Computed values

Crystal; Symmetry; Case; Functional; Remark; Result; experimental value
ZrCl4; P2/c; -; r²SCANh; -; calculated direct band gap 4.88 eV; -
ZnTe; F-43m; on the r2SCAN+rVV10 structure; evGW0; -; calculated direct band gap 2.78 eV; band gap 2.26 eV
Ni₂ZrAl; Fm3̄m, No. 225; -; DFT (LDA); -; formation energy per atom -0.64 eV atom⁻¹; -
Ga4SnS7; Pc; -; DFT-r2SCAN; -; formation energy per atom -0.78 eV atom⁻¹; -
3C-SiC; F-43m; -; r²SCAN0; without LO-TO splitting; maximum zone-center phonon frequency (no LO-TO splitting) 822 1/cm; highest zone-centre phonon 797.5 cm⁻¹ (3C (zinc blende), 292 K, FTIR reflectance)
ZrI3; Pmmn; -; r²SCAN+D3; -; mean atomic volume 38.9 Å3/atom; ZrI3 (P63/mcm): volume 37.78 Å³/atom (diffraction)
scheelite strontium tungstate; I4₁/a, No. 88; -; r²SCANh; without LO-TO splitting; maximum zone-center phonon frequency (no LO-TO splitting) 951 1/cm; highest zone-centre phonon 921 cm⁻¹ (room-temperature Raman scattering)
AlV₄S₈; F4̄3m, No. 216; -; B3LYP; -; a-axis lattice constant 10.032 Å; a = 9.656 Å (X-ray powder diffraction)